Simulation summary

AgCu3O2 (R-3m) by PBE+U → electron effective mass m* 1.30 m_0
monoclinic CdHg4ZnSe3Te3 (Cm) by SevenNet-l3i5 (machine-learned potential) → bulk elastic modulus 38 GPa
rhombohedral La4Hf3ZrO14 (R-3m) by PBE → E_form -3.52 eV per atom
trigonal ZrTi2N3 (P-3m1) by r2SCAN → E_form -1.93 eV per atom
rhombohedral Pb4S2SeTe (R3m), (11-20)-oriented surface, 11.0 Å film by PBE → surface energy 0.32 J m⁻²
monoclinic GeSi2N4 (Cc), neutral Si self-interstitial, 28-atom cell by HSE06@PBE → calculated maximum gap around the Fermi energy 2.513 eV, calculated E_LUMO − E_HOMO 2.513 eV
rhombohedral GeBi2Te4 (R3m), 2D sheet, 1 layer by LDA → calculated E_g^dir 0.657 eV [measured: bulk GeBi2Te4 (alloy, R-3m): band gap 0.18 eV (10 K, photon-energy-dependent ARPES)]
wolframite-type ScTaO4, (001)-oriented surface, 10.2 Å film by PBE → ionisation energy 6.54 eV
tetragonal FeCoPtNi (P4mm), (110)-oriented surface, 3.7 Å film by PBE → net spin moment 1.53 Bohr magnetons per atom
monoclinic Zr3Ge3N8 (C2), Ge-site Al (site 2 of 2), 1 in 6 by r2SCAN → unit-cell parameter a 9.705 Å, lattice constant b 7.506 Å, lattice parameter c 6.759 Å, mean dopant-site bond length (CN = 4) 1.952 Å, volume change per atom 0.315 %
anhydrite (CaSO4) (Cmcm) by PBEsol → volume 12.7 A^3/atom [measured: volume 12.72 Å³/atom (diffraction)]
B31 RhGe, neutral Rh antisite on the Ge site, 32-atom cell by r2SCAN → average outward displacement of the defect's nearest neighbors 0.041 Å, maximum host-atom displacement 0.158 Å
Na2CdSnS4 (I-42m), (001) surface, 9.9 Å film by PBE+D3(BJ) (remark: doubtful: it includes the strain energy of another functional's geometry) → surface energy 0.95 J m⁻²
orthorhombic Mg5ZnO6 (Amm2), Mg-site Li (site 4 of 5), 10% Li by LDA → calculated maximum gap around the Fermi energy 2.777 eV, calculated E_LUMO − E_HOMO 0.000 eV
InGa3N4 (P3m1), neutral H interstitial, 32-atom cell, from the pure elements by PBEsol → defect formation energy 1.41 eV
tetragonal SrCu2S2 (I4/mmm), S-site P, 1 in 10 by PBEsol → substitution energy 1.37 eV
orthorhombic TiSi (Pnma), Si-site Zn, under +2.4% of biaxial strain in the (100) plane, 6.25% Zn by PBE → unit-cell parameter a 6.418 Å, lattice constant b 3.738 Å, lattice parameter c 5.131 Å, mean dopant-site bond length (CN = 9) 2.646 Å, volume change per atom 0.297 %
CoCuAl (F-43m) by EAM (force field) → modulus of rigidity (Hill average) 4.50 GPa, Young's modulus (Voigt–Reuss–Hill average) 13.34 GPa, elastic tensor component C11 126.8 GPa, elastic tensor component C12 106.6 GPa, elastic tensor component C44 2.44 GPa, ν (Hill average) 0.480
trigonal Ge2Sc2Se5 (P-3m1), 2D sheet, 1 layer by HSE06 → ionisation energy 6.09 eV
orthorhombic GaAlO3 (Pmn2_1), (100)-oriented surface, 6.1 Å film by HSEsol (remark: doubtful: the cells may differ in a second way, such as a distortion that only some of them made, so their differences needn't come from the stated change) → ionisation energy 8.25 eV
O3-NaTiO2, (11-20)-oriented surface, 9.0 Å film by SevenNet-0 (machine-learned potential) → surface energy 0.74 J m⁻²
Sc3AlN4 (I4/mmm), neutral Al vacancy, 32-atom cell by PBE → average outward displacement of the defect's nearest neighbors 0.200 Å, maximum host-atom displacement 0.201 Å
monoclinic PtNiAl3 (Cm), Al-site Si (next to 6 Al, 2 Ni and 3 Pt), under -0.5% of biaxial strain in the (11-20) plane, 1 in 18 by AM05 (remark: doubtful: it includes the strain energy of another functional's geometry) → substitution energy 0.26 eV
HfSTe, sheet by PBE → calculated band gap E_g 0.00 eV